crystal & space group & method & atomic volume [Å^3/atom] & observed \\
\hline
tetragonal thallium indium ditelluride & - & r²SCAN & 34.1 & volume = 32.38 Å³/atom (diffraction) \\
chalcopyrite copper gallium diselenide & I$\bar{4}$2d & revPBE & 23.3 & volume = 21.76 Å³/atom (293 K, diffraction) \\
chalcopyrite AgFeSe2 & I-42d & PBE+D3 & 22.9 & - \\
Sn2P2S6 & Pc & PBE+D3 & 22.0 & volume = 22.86 Å³/atom (diffraction) \\